Simulation summary

1. ZrSi2-type HfGe₂, -4.5% biaxial strain in the (010) plane: DFT-LDA volume 16 Å³/atom; vs observed: unstrained HfGe2 (Cmcm): volume 18.03 Å³/atom (diffraction)
2. tetragonal Na₂InGaSe₄ (space group I-4): PET-OMAD-S (machine-learned potential) volume 28 Å³/atom
3. tetragonal CdHg₂ZnTe₄ (space group P-4m2), -2% biaxial strain in the (110) plane: Stillinger-Weber (force field) volume 32 Å³/atom
4. B20 NiSi, -1.2% uniaxial strain along [111]: DFT (r2SCAN) volume 11 Å³/atom; vs observed: unstrained NiSi (Pnma): volume 12.15 Å³/atom (diffraction)
5. rhombohedral Hg₅SSeTe₃ (space group R3m), +1% uniaxial strain along [0001]: SevenNet-l3i5 (machine-learned potential) volume 34 Å³/atom
6. monoclinic VW (space group P2₁/m): PET-OMAD-S (machine-learned potential) volume 14 Å³/atom
7. orthorhombic TaMo₃Ni₂ (space group Fmm2): SevenNet-l3i5 (machine-learned potential) volume 15 Å³/atom
8. GaSn2 (space group C2/m): DFT-LDA volume 23 Å³/atom
9. monoclinic CdHgZn₂S₄ (space group Cm), -0.75% uniaxial strain along [010]: Stillinger-Weber (force field) volume 22 Å³/atom
10. rhombohedral GeSi₇C₂ (space group R3m): GFN1-xTB (tight binding) volume 18 Å³/atom
11. tetragonal AgCu₂SbTe₄ (space group I-42m), at 4 GPa: DFT (r2SCAN) volume 28 Å³/atom
12. GeSi2 (space group I-4m2): DFT (r2SCAN) volume 21 Å³/atom